First-principles data

r2SCAN run on SrPd3Ga4 (space group #123) finished: nearest neighbours (Pd–Ga) = 2.52 Å, nearest neighbours (Sr–Pd) = 3.36 Å
r2SCAN+rVV10 run on Cu2MgAlTe4 (space group #121) (remark: metallic, and in good metals electrons carry most of the heat) finished: bulk over shear modulus = 4.15, longitudinal sound speed = 3.69 km/s, transverse sound speed = 1.58 km/s, mean sound speed = 1.78 km/s, Debye temperature = 175 K, minimum lattice thermal conductivity = 0.41 W/(m K)
r2SCAN run on ZrMn4P2 (space group P42/mnm) finished: field gradient Vzz (Zr) = 0.98 ×10²¹ V/m², field gradient's asymmetry (Zr) = 0.36, quadrupole coupling size (Zr) = 4.17 MHz, highest NQR line (Zr) = 1.22 MHz, field gradient Vzz (Mn) = -3.23 ×10²¹ V/m², field gradient's asymmetry (Mn) = 0.24
r2SCAN+rVV10 run on C2H2AgClN2S2 (space group #19) finished: volume = 15.0 Å³ per atom [measured: volume = 15.69 Å³/atom (294 K, diffraction)]
r2SCAN run on Sr3PtZn (space group P21/m) finished: permittivity at 633 nm (ε1) = -4.9, permittivity at 633 nm (ε2) = 7.7
r2SCAN run on CoIr5Al6 (space group Cmmm) finished: elastic constant (C44) = 143 GPa, elastic constant (C55) = 144 GPa, elastic constant (C66) = 93.5 GPa
r2SCAN run on Li4TcH5 (space group #87) finished: nearest neighbours (Tc–H) = 1.79 Å, nearest neighbours (Li–H) = 1.92 Å
r2SCAN run on Ba2In2O5 (space group #25) finished: distance to the next valence band = 0.19 eV
r2SCAN run on Ca2Pd6Bi (space group #12) finished: field gradient Vzz (Ca) = 1.13 ×10²¹ V/m², field gradient's asymmetry (Ca) = 0.10, quadrupole coupling size (Ca) = 1.12 MHz, highest NQR line (Ca) = 0.239 MHz, field gradient Vzz (Bi) = -27.1 ×10²¹ V/m², field gradient's asymmetry (Bi) = 0.42
r2SCAN run on Mg4Au2Sn (space group R-3m) finished: mean Bader charge (Mg) = 1.54 e, mean Bader charge (Au) = -2.48 e, mean Bader charge (Sn) = -1.22 e
r2SCAN run on Na(O2)2 (space group #127) finished: field gradient Vzz (Na) = 0.83 ×10²¹ V/m², field gradient's asymmetry (Na) = 0.13, quadrupole coupling size (Na) = 2.08 MHz, highest NQR line (Na) = 1.04 MHz, field gradient Vzz (O) = 19.2 ×10²¹ V/m², field gradient's asymmetry (O) = 0.78
r2SCAN run on Sr3Rh4Sb4 (space group #217) finished: interband ε2 (3 eV) = 10, interband ε2 (5 eV) = 6.6